Sm3RhO7 (Cmcm)
functional: r2SCAN
remark: 4f moments left out; the magnetic order is undecided
largest local moment: 0.91 Bohr magnetons
saturation magnetisation μ_0M_s: 0.16 T
ferromagnetic stabilization energy relative to the lowest competing magnetic order: 1 meV per magnetic atom

V3NiLi11O10F5 (C2)
functional: r2SCAN+U
remark: the magnetic order is undecided
largest local moment: 1.65 Bohr magnetons
saturation magnetisation μ_0M_s: 0.05 T
ferromagnetic stabilization energy relative to the lowest competing magnetic order: -16 meV per magnetic atom

Fe14MnTi6Si7 (R-3)
functional: r2SCAN
largest local moment: 3.07 Bohr magnetons
abs((N_↑ − N_↓)/(N_↑ + N_↓)) at EF: 93 %
ferromagnetic stabilization energy relative to the lowest competing magnetic order: 45 meV per magnetic atom

WFeBa2O6 (I4/mmm)
functional: r2SCAN+U
largest local moment: 3.45 Bohr magnetons
saturation magnetisation μ_0M_s: 0.00 T
ferromagnetic stabilization energy relative to the lowest competing magnetic order: -9 meV per magnetic atom
experiment: WFeBa2O6 (I4/m): ordered moment = 3.49 μB (for Fe, 10 K, neutron powder diffraction)

Sn2FeSbO8 (P2)
functional: r2SCAN+U
largest local moment: 3.99 Bohr magnetons
saturation magnetisation μ_0M_s: 0.00 T
ferromagnetic stabilization energy relative to the lowest competing magnetic order: -5 meV per magnetic atom

Fe2BiGdO6 (P21/m)
functional: r2SCAN
remark: the magnetic order is undecided
largest local moment: 6.86 Bohr magnetons
saturation magnetisation μ_0M_s: 0.00 T
ferromagnetic stabilization energy relative to the lowest competing magnetic order: -185 meV per magnetic atom

Fe2Al3Te2 (P2/m)
functional: r2SCAN
largest local moment: 2.30 Bohr magnetons
saturation magnetisation μ_0M_s: 0.00 T
abs((N_↑ − N_↓)/(N_↑ + N_↓)) at EF: 0.00 %
ferromagnetic stabilization energy relative to the lowest competing magnetic order: -8 meV per magnetic atom

InCoZr (P-62m)
functional: r2SCAN
remark: the magnetic order is undecided
largest local moment: 1.36 Bohr magnetons
saturation magnetisation μ_0M_s: 0.08 T
abs((N_↑ − N_↓)/(N_↑ + N_↓)) at EF: 11 %
ferromagnetic stabilization energy relative to the lowest competing magnetic order: -61 meV per magnetic atom